DFT results

Task: estimate the PBE result for SnSi2Ge3 (space group Pmn2_1).
Answer: GH 45.77 GPa, Young's modulus (Voigt–Reuss–Hill average) 110.4 GPa, polycrystalline Poisson's ratio ν (Hill average) 0.206, Vickers hardness (empirical model) 6.912 GPa and aggregate compressional wave velocity VP 5.267 km/s

Task: estimate the r2SCAN result for ordered In0.5Ga0.5Sb (space group R3m).
Answer: cell parameter a 4.486 Å and unit-cell parameter c 44.10 Å

Task: estimate the PBE+D3(BJ) result for In2SeS (space group R3m).
Answer: electron band mass 0.10 m₀

Q: What does r2SCAN give for chromatite (calcium chromate)?
A: The electron band mass is 1.41 m₀.

Task: estimate the r2SCAN result for the (001) surface of zabuyelite (lithium carbonate) (5.8 Å film).
Answer: theoretical band gap 5.72 eV
In experiments on bulk Li2CO3 (C2/c), the optical gap is 7.5 eV (roughly, between 7.1 and 7.6 eV by the onset's assumed shape, at 295 K, by reflection electron energy loss spectroscopy).

Task: estimate the r2SCAN result for zinc-blende scandium mononitride.
Answer: formation energy -1.85 eV atom⁻¹
In experiments on ScN (Fm-3m), the formation enthalpy is -75 kcal/mol (298 K).

Task: estimate the rev-vdW-DF2 result for Sc on the Ta site (ScTa) (site 3 of 3) in Ta3WMo3 (space group R3m) (under -2.25% of biaxial strain in the (0001) plane, 1 in 12).
Answer: electronic DOS in a window of about ±0.4 eV centered on the Fermi energy 0.553 states/eV per atom

Task: estimate the PBE result for CoCuAl (space group P3m1).
Answer: magnetic moment per atom 0.37 μ_B/atom

Task: estimate the PBEsol result for Ti2N2O (space group Cmc2_1).
Answer: cell parameter a 10.03 Å, b lattice parameter 5.981 Å, unit-cell parameter c 5.427 Å, ρ 2.853 g cm⁻³, average nearest-neighbour interatomic distance 1.843 Å and minimum interatomic distance 1.811 Å

Q: What does HSE06@PBE give for the (110) surface of ordered Hf0.5Zr0.5O2 (space group I4_1/a) (7.1 Å film)?
A: The VBM depth below vacuum is 7.01 eV.

Q: What does WC give for tetrataenite (NiFe)?
A: The electronic DOS in a window of about ±0.2 eV centered on the Fermi energy is 0.640 states/eV per atom, the average Fermi velocity is 4.554 10⁵ m/s, the spin polarization near the Fermi level is -25.76 % and the largest single-site spin moment (m_max) is 2.535 Bohr magnetons.
Experimentally, Fe0.5Ni0.5 (alloy, Fm-3m) has an ordered moment of 2.54 μB (single crystal, for Fe, 300 K, disordered, neutron scattering).

Q: What does r2SCAN+D3(BJ) give for a neutral In-on-Ga antisite in InGaSSe (space group P-6m2) (32-atom cell)?
A: The average displacement of first-nearest-neighbor atoms away from the defect site is 0.133 Å and the largest displacement magnitude among host-lattice atoms is 0.174 Å.